First-principles data

| Compound | Symmetry | System | Functional | Result | measured |
|---|---|---|---|---|---|
| CrS₂ (chromium disulfide) | P2/c | - | DFT (PBE) | calculated smallest direct gap 0.23 eV | - |
| Zr₂Br₃Cl | Pm | - | r2SCAN+rVV10 | atomic volume 24.1 Å3/atom | - |
| C15 Ni₂Pr | - | - | DFT (PBE) | atomic volume 16.7 Å3/atom | volume 16.01 Å³/atom (diffraction) |
| BaLaCu4O8 | Immm | - | r2SCAN meta-GGA | atomic volume 14.4 Å3/atom | - |
| Al₈Mn₄Y | I4/mmm | double counting: fixed, kelvin: 600 | PBEsol+DMFT at 600 K with a fixed double counting, paramagnetic | paramagnetic DMFT band gap 0.0 eV; effective mass enhancement from dynamical mean-field theory 3.5; linear specific-heat coefficient γ (DMFT, per f.u.) 77.6 mJ/(mol K²); largest long-lived local moment along one axis in paramagnetic DMFT 1.8 μ_B; maximum root-mean-square z component of the instantaneous local moment in DMFT 2.58 μ_B | - |
| Zn₂CuCs₂Se₄ | Ibam | - | r2SCAN+rVV10 | atomic volume 27.6 Å3/atom | - |
| PdLi₅ | P6₃22 | - | r2SCAN meta-GGA | ρ_calc 2.47 g/cm3; energy relative to competing phases 26 meV atom⁻¹; atomisation energy per atom 2.16 eV/atom; DOS at EF 0.35 per eV per atom | - |
| Ni₂SrP₄ | I4/mmm | - | r2SCAN meta-GGA | ρ_calc 4.62 g/cm3; energy relative to competing phases -26 meV atom⁻¹; atomisation energy per atom 4.25 eV/atom; DOS at EF 0.30 per eV per atom | - |
| rutile-type cobalt dioxide | - | - | r2SCAN meta-GGA | maximum local magnetic moment 0.55 μ_B; saturation magnetisation μ_0M_s 0.46 T; modulus of the electron spin polarization P(EF) 98 %; energy of the lowest non-ferromagnetic order relative to the ferromagnetic state 33 meV per magnetic atom | - |
| CsTlO2 | R-3m | - | DFT (PBEsol) | fraction of the positive thermal expansion canceled by negative-Grüneisen modes at 300 K (PBEsol) 0.0 % | - |
| RbYbO2 | R-3m | - | r2SCAN meta-GGA | ρ_calc 7.35 g/cm3; energy relative to competing phases -117 meV atom⁻¹; atomisation energy per atom 4.82 eV/atom | density 7.4 g/cm³ |
| TaNb2Os4Ir | Pmmm | - | r2SCAN meta-GGA | calculated band gap 0.00 eV | - |
| K3P | P-3c1 | - | G₀W₀@r2SCAN | calculated Eg^dir (G0W0+SOC) 1.12 eV; calculated minimum direct gap minus fundamental gap from G0W0 with spin-orbit coupling 0.10 eV | - |
| PdSrBaF₆ | Aea2 | - | r2SCAN meta-GGA | reaction energy for F₂ evolution 4.34 eV per molecule; first-step weight loss due to F₂ release 4.3 % | - |
| Cs2UO2Br4 | P21/c | - | r2SCAN+rVV10 | magnetization M 0.00 μB/atom | - |
| CdNb2O6 | Pbcn | - | r2SCAN meta-GGA | ρ_calc 5.84 g/cm3; energy relative to competing phases -46 meV atom⁻¹; atomisation energy per atom 6.05 eV/atom | density 5.93 g/cm³ (single crystal, 290 K) |
| SnP2S6 | R3 | - | G₀W₀@r2SCAN | lowest direct QP gap from one-shot GW starting from r2SCAN 2.67 eV; minimum direct gap minus fundamental gap from G0W0 on top of r2SCAN 0.24 eV | - |
| Cr₃Mn₂O₁₀ | P4₂/mnm | - | r2SCAN+U | ρ_calc 5.03 g/cm3; energy relative to competing phases 9 meV atom⁻¹; DOS at EF 0.04 per eV per atom | - |
| AgCaI₃ | R3̄m | - | r2SCAN+rVV10 | enthalpy of formation -1.22 eV/atom | - |
| MnSiP2 | I-42d | - | DFT (PBE) | maximum local magnetic moment 3.50 μ_B; saturation magnetisation μ_0M_s 0.00 T; energy of the lowest non-ferromagnetic order relative to the ferromagnetic state -341 meV per magnetic atom | - |
| alpha-ZrNI | Pmmn | - | r2SCANh | calculated band gap 2.27 eV | - |
| BaHgO2 | P-31m | - | r2SCANh | magnetization M 0.00 μB/atom | - |
| Be₃SrO₄ | P6̄2c | - | r2SCANh | atomic volume 10.1 Å3/atom | volume 10.21 Å³/atom (diffraction) |
| LaC₃OI | P3̄m1 | - | r2SCAN+rVV10 | atomic volume 18.7 Å3/atom | - |
| CrBaP | P4/nmm | - | r2SCAN+rVV10 | atomic volume 27.9 Å3/atom | - |
| AgCu₂K₃P₂ | C2/m | - | r2SCAN meta-GGA | magnetization M 0.00 μB/atom | - |
| Bi₂Au₂CuRb₃ | C2/m | - | r2SCAN+rVV10 | ρ_calc 7.28 g/cm3; atomisation energy per atom 2.74 eV/atom | - |
| TiO₂ (titanium dioxide) | Im3̄m | - | DFT (PBE) | magnetization M 0.00 μB/atom | - |
| ZnKAs | P6̄m2 | - | AFQMC on cohesion (with the RPA's size correction) | AFQMC cohesive energy 2.29 eV/atom; correlation fraction of the cohesive energy (E_coh^corr/E_coh) 52 % | - |
| Au₅Mg₃Gd₂ | R3̄m | - | r2SCAN+rVV10 | bulk modulus B0 88 GPa | - |
| LiFeScS3 | R3c | - | r2SCAN+rVV10 | largest altermagnetic band splitting 0.28 eV; energy of the lowest non-altermagnetic order relative to the lowest altermagnetic order 26.9 meV per magnetic atom | - |
| MnRbF₆ | P1̄ | - | r2SCAN meta-GGA | magnetization M 0.00 μB/atom | - |